Calculated properties

compound, space group, case, measured, functional, result
Sb2Se2Te, R-3m, +2% biaxial strain in the (0001) plane, -, DFT (LDA), strain energy per atom 5.511 meV atom⁻¹; mean in-plane stress σ∥ (positive = tensile) 1.648 GPa
lanthanum lutetium oxide, C2/m, -, -, DFT-PBE, effective mass of electrons 1.32 m0
FeCoPt₂ intermetallic, I-4m2, -, -, EAM (force field), compression modulus 230 GPa
bismuth vanadate, P-4m2, -, -, DFT-PBE, average DOS within approximately ±0.2 eV of the Fermi level 0.312 states/eV per atom
thallium aluminum hydride (TlAlH₄), I4/mcm, "(001) biaxial strain, ε = +1.5%", -, GLLB-SC, effective mass of electrons 0.31 m0
sodium hydroxide, Pbcm, -, -, PBE0@PBE, calculated min. direct gap 5.996 eV
CsCl-type LiHg, -, -, volume 17.76 Å³/atom (diffraction), DFT-PBE, V/N 19 A^3/atom
Au₄NF, I-4m2, -, -, WC, calculated bandgap energy 0.0 eV